Simulation summary

[GW (G0W0@PBE)] Li2TaNbO6 [R-3], -3.6% uniaxial strain along [0001]: calculated E_g^dir = 4.155 eV
[LDA] HgZn3Te4 [Cm]: direction-averaged hole mass m_h (harmonic mean) = 0.129 m0
[PET-OMat-S (machine-learned potential)] Ge3Si5 [Pmm2]: cell volume per atom = 21.5 Å³/atom
[LDA] Sn2SSe3 [P3m1]: cell volume per atom = 23.7 Å³/atom
[PBE+D3(BJ)] trigonal selenium: lattice constant a = 4.062 angstrom, cell length c = 5.134 angstrom, crystallographic density D_x = 5.364 g/cc, nearest-neighbor distance averaged over all atoms = 2.444 angstrom, minimum distance from Se to its nearest neighbors = 2.444 angstrom, longest Se bond length in the first coordination shell = 2.444 angstrom; vs measured: a = 4.36, c = 4.96 Å (γ), density = 4.79 g/cm³ (metallic, 298 K)
[PBE] cubic SRO [Pm-3m] (remark: doubtful: it includes the strain energy of another functional's geometry): structural energy difference relative to the I4/mcm form = 31.22 meV/atom
[LDA (VWN)] copper(II) iodide [P4/mmm]: mean Fermi speed = 5.619 10⁵ m/s
[rev-vdW-DF2] Pb4SnSeTe4 [R3m]: cell volume per atom = 34.4 Å³/atom
[rev-vdW-DF2] MoO3 [Cmcm]: lattice constant a = 3.768 angstrom, lattice constant b = 14.42 angstrom, cell length c = 3.747 angstrom, crystallographic density D_x = 4.697 g/cc, nearest-neighbor distance averaged over all atoms = 1.802 angstrom, minimum distance from Mo to its nearest neighbors = 1.679 angstrom; vs measured: MoO3 (molybdite, Pnma): density = 4.72 g/cm³
[PET-OMat-S (machine-learned potential)] cubic perovskite barium ruthenate [Pm-3m], at 2 GPa: cell volume per atom = 13.1 Å³/atom; vs measured: BaRuO3 (R-3m) at ambient pressure: volume = 13.78 Å³/atom (diffraction)
[GFN1-xTB (tight binding)] lead selenide [Cmcm] (remark: doubtful: it relaxed to a cell whose proportions differ from the given one's by over 8%): ΔE relative to the B1 phase = -12.32 meV/atom
[r2SCAN] CrTi2VC4 [C2/m], -0.8% biaxial strain in the (100) plane: cell volume per atom = 9.2 Å³/atom
[PET-OMat-S (machine-learned potential)] CoMnO3 [R-3], -1.5% uniaxial strain along [0001]: strain-induced change in total energy = 1.305 meV/atom, uniaxial stress (+ tensile, − compressive) = -2.691 GPa
[PBE] W2Co2CS [Pmn21], +3% uniaxial strain along [010]: longest Co bond length in the first coordination shell = 2.092 angstrom, mean transverse strain ε_trans = -2.089 %
[PET-OMat-S (machine-learned potential)] In2GaAlN4 [P3m1], P3m1 order with 10% unlike pairs: formation energy = -0.38 eV per atom
[r2SCAN] LiAlNb2O6 [Pmm2], at 8 GPa: D(E) averaged from about 0.2 eV below to about 0.2 eV above E_F = 0.308 states/eV per atom